Calculated properties

face-centered cubic palladium was studied in DFT (PBEsol), where its volume equals 14.6 Å³/atom. In experiments on Pd (Fm-3m), the volume is 14.71 Å³/atom (diffraction).

Within DFT (PBEsol), hexagonal BaAgAs in P63/mmc, #194 (-3% (10-10) biaxial strain) is found to have an energy relative to the unstrained cell of 16.74 meV/atom and a mean in-plane stress, positive in tension of -3.479 GPa.

orthorhombic ZrTiVSi3 in Amm2, #38 was studied in MS2, where its density of states within about 0.2 eV of the Fermi level equals 0.411 states/eV per atom.

Within DFT (PBEsol), hexagonal Hf4AlN3 in P63/mmc, #194 is found to have a density of states within about 0.4 eV of the Fermi level of 0.234 states/eV per atom.

Within r2SCAN meta-GGA, h-boron nitride is found to have a mean electron mass of 0.54 m_e.

HfZr5Ti4Si6 in Amm2 was studied in DFT (PBE), where its volume equals 17.5 Å³/atom.

Within DFT (PBEsol), LiH in P63/mmc (remark: doubtful) is found to have a mean distance to the nearest neighbour of 1.865 Å, a lattice constant a of 3.230 Å, a lattice constant c of 4.037 Å and a mean distance from the Li site to its 4 nearest neighbours of 1.903 Å.

monoclinic TiSi3O8 in P2/m, #10 was studied in rigid-ion Morse (force field), where its volume equals 8.8 Å³/atom.

tetragonal Sr3HfTi2O9 in P4/mmm, #123 (shear strain of +6.75% between the [100] and [001] directions) was studied in r2SCAN meta-GGA, where its shear stress equals 7.021 GPa.

B2 PdCu was studied in DFT (PBE), where its mean Fermi velocity equals 3.717 10⁵ m/s.

rhombohedral ordered In0.5Ga0.5Se in R3m, #160 (-0.8% (0001) biaxial strain) was studied in DFT-LDA (remark: without LO-TO splitting), where its top optical phonon equals 275 cm-1.

Within HSE06+D3(BJ), ZnSc2SiO6 in I4/m (at 2 GPa) is found to have a calculated smallest direct gap of 4.121 eV.

Within LAK, ZnTe in F-43m (-0.5% biaxial strain in the (001) plane) is found to have a volume of 30.1 Å³/atom. When unstrained ZnTe (F-43m) is measured, the volume is 28.08 Å³/atom (diffraction).

Within DFT (PBEsol), tetragonal ordered KTa0.5Nb0.5O3 in P4/mmm, #123 is found to have an energy of formation of -2.70 eV/atom.

Within PET-OMAD-S (machine-learned potential), BaPbZr2O6 in Amm2 is found to have a volume of 14.6 Å³/atom.

orthorhombic InGa2As3 in Imm2, #44 (+0.5% (010) biaxial strain) was studied in GFN1-xTB (tight binding) (remark: without LO-TO splitting), where its top optical phonon equals 251 cm-1.